With r2SCAN, we obtain for Ni2Pt2Al5Si3 (nickel platinum aluminum silicide) (space group Fmm2) a mean density of states in a window of roughly ±0.4 eV centred on E_F of 0.306 states/eV per atom.

With LAK, we obtain for SrYFe2O5 (strontium yttrium iron oxide) (space group P4/mmm) a mean density of states in a window of roughly ±0.2 eV centred on E_F of 0.147 states/eV per atom, a spin polarisation near the Fermi level of -58.31 % and a maximum site-projected spin moment of 3.959 Bohr magnetons.

Calculations on GdCoPbSi2 (space group Aem2) (at 7.5 GPa) with PBEsol yield a magnetic moment per atom of 1.37 μB/atom.

With SevenNet-0 (machine-learned potential), we obtain for Ba3SnTe4 (space group Pmm2) an enthalpy of formation of -1.46 eV atom⁻¹.

Calculations on the Ta-Au compound Ta5Au7 (space group C2/m) with MACE-MPA-0 (machine-learned potential) yield a bulk modulus B_0 of 195 GPa.

In experiments on MgH2 (Pbcn), a = 4.521, b = 5.438, c = 4.934 Å (295 K, powder diffraction, on the paper's own axes). In experiments on unstrained MgH2 (P42/mnm), the density is 1.45 g/cm³. With HSE06, we obtain for gamma-MgH2 (space group Pbcn) (-0.8% uniaxial strain along [010]) a unit-cell edge length a of 4.485 Å, a lattice parameter b of 5.353 Å, a lattice constant c of 4.894 Å, a ρ_calc of 1.488 g/cc, a mean distance to the closest neighbouring atom of 1.900 Å and a minimum first-shell distance around H of 1.900 Å.

Calculations on the Co-Ru-Al compound CoRuAl (space group P3m1) (keeping the CoAgAl lattice) with PBEsol yield an elastic stiffness coefficient c13 of 51.72 GPa, an elastic stiffness coefficient c33 of 182.3 GPa, an elastic stiffness coefficient c44 of 62.96 GPa, a maximum site-projected spin moment of 1.817 Bohr magnetons, a Poisson's ratio (Hill) of 0.242 and a longitudinal sound velocity v_l (polycrystalline) of 5.303 km/s.

Calculations on NiTi2S4 (nickel titanium sulfide) (space group C2/m) (at p = 2 GPa) with PBEsol yield a mean density of states in a window of roughly ±0.2 eV centred on E_F of 0.321 states/eV per atom.

Calculations on the Cu-In-Sn compound CuInSn (space group F-43m) with LDA (remark: without LO-TO splitting) yield a maximum zone-center phonon frequency (no LO-TO splitting) of 163 1/cm.

With SevenNet-0 (machine-learned potential), we obtain for the V-Mo-Ir compound V2MoIr9 (space group P4/mmm) a lowest optical phonon frequency at Γ (imaginary shown as negative) of 60.16 1/cm.

With B3LYP, we obtain for BaPbSc4O8 (barium lead scandium oxide) (space group F-43m) a theoretical electronic band gap of 3.98 eV.

With SOGGA, we obtain for BaNiO5PdY (space group P4mm) (at p = 7.5 GPa) a mean density of states in a window of roughly ±0.2 eV centred on E_F of 0.254 states/eV per atom.

With PBEsol, we obtain for the V-Pt-Al compound VPtAl (space group P6_3/mmc) a bulk modulus B_0 of 199 GPa.

Calculations on the Ta-Pd-Au compound Ta3PdAu2 (space group P4/mmm) with MACE-MPA-0 (machine-learned potential) yield an elastic stiffness coefficient c44 of 107.4 GPa, a Poisson's ratio (Hill) of 0.352, a longitudinal sound velocity v_l (polycrystalline) of 4.258 km/s, a v_t (polycrystal) of 2.034 km/s and a Debye temperature from elastic wave velocities of 264.4 K.

As measured, unstrained Cu3Pd (Pm-3m) has a volume of 12.56 Å³/atom (diffraction). With PET-OMAD-S (machine-learned potential), we obtain for L12 Cu3Pd (uniaxial [001] strain of +2%) a volume of 12.3 A^3/atom.

When LaGaO3 (Pnma) is measured, the volume is 11.74 Å³/atom (diffraction). Calculations on cubic perovskite lanthanum gallium oxide with BLYP yield a volume of 12.5 A^3/atom.

Calculations on SrTaNO2 (space group Ima2) with SevenNet-l3i5 (machine-learned potential) yield an enthalpy of formation of -2.41 eV atom⁻¹.

Measurements on C10H18Br2N4S2Sn (P-1) find a = 8.641, b = 7.236, c = 7.337 Å (293 K, X-ray diffraction, on the paper's own axes). With r2SCAN+D3(BJ), we obtain for C10H18Br2N4S2Sn (space group P-1) (at 3 GPa) a unit-cell edge length a of 6.509 Å, a lattice parameter b of 6.920 Å, a lattice constant c of 8.358 Å, a ρ_calc of 2.522 g/cc, a mean distance to the closest neighbouring atom of 1.211 Å and a minimum first-shell distance around C of 1.070 Å.

With LDA, we obtain for the Cu-Ni-Sn compound Cu2NiSn (space group R3m) (at p = 7.5 GPa) a mean density of states in a window of roughly ±0.2 eV centred on E_F of 0.402 states/eV per atom.

Calculations on the Sc-Os-Ni compound Sc2OsNi (space group P4/mmm) with r2SCAN yield an enthalpy of formation of -0.52 eV atom⁻¹.

With r2SCAN, we obtain for GeLi2Sn3Te6 (space group C2/m) an enthalpy of formation of -0.42 eV atom⁻¹.

With r2SCAN0, we obtain for NaSnSb (sodium tin antimonide) (space group P6_3mc) a theoretical lowest direct bandgap of 1.433 eV.

With r2SCAN, we obtain for the Ni-Pd compound Ni7Pd2 (space group P-31m) a magnetic moment per atom of 0.64 μB/atom.

With r2SCAN+D3(BJ), we obtain for vanadium trifluoride (space group C2/m) a magnetic moment per atom of 0.50 μB/atom.